DFT results

Formula & Symmetry & Method & Volume [Å³ per atom] & measured \\
\hline
ThMn2AlGe & No. 107 & r²SCAN & 19.3 & - \\
MnPd3 & No. 225 & r²SCAN & 15.1 & MnPd3 (I4/mmm): volume = 14.83 Å³/atom (diffraction) \\
Ba4Mn3O9 & No. 44 & r²SCAN & 14.8 & - \\
Ta2VRu3 & No. 12 & GGA-PBE & 15.3 & - \\
KBiF6 & R-3 & HSE & 17.0 & KBiF6 (P-4c2): volume = 17.33 Å³/atom (diffraction) \\
KI3 & No. 119 & GGA-PBE & 57.1 & - \\
RbZnAlF6 & Imma & r²SCAN & 14.0 & - \\
Rb2HgSnTe4 & No. 121 & r²SCAN+rVV10 & 35.8 & volume = 35.31 Å³/atom (100 K, diffraction) \\
BaGdMnAsTe2 & No. 63 & r²SCAN & 30.9 & - \\
VCoSbAs & No. 156 & r²SCAN & 16.9 & - \\
ScZr4Cl5 & No. 2 & r²SCAN+D4 & 22.9 & - \\
Sr2CrO3 & No. 71 & r²SCAN+U & 14.8 & - \\
BaLaFe8 & No. 139 & r²SCAN & 19.3 & - \\
Li3PrBi2 & No. 164 & GGA-PBE & 24.1 & volume = 23.38 Å³/atom (200 K, diffraction) \\
TlInSeS & P63mc & r²SCAN+rVV10 & 25.1 & - \\
Cu5F14 & No. 2 & r²SCAN & 11.0 & - \\
SrPb2TeO6 & No. 148 & r²SCAN & 15.5 & - \\
La2AuN2F & No. 10 & r²SCAN & 19.7 & - \\
K2BaP6 & No. 192 & GGA-PBEsol & 26.9 & - \\
Na6LiSe3Cl & P63mc & r²SCAN+rVV10 & 23.4 & - \\
ScNi4Sn & No. 216 & r²SCAN & 13.3 & volume = 13.67 Å³/atom (diffraction) \\
Sr3ZnSb2O9 & No. 164 & r²SCANh & 12.7 & - \\
CaYMn4Ge4 & P4/mmm & r²SCAN & 18.5 & - \\
KNbTeO6 & No. 74 & r²SCAN+rVV10 & 14.9 & - \\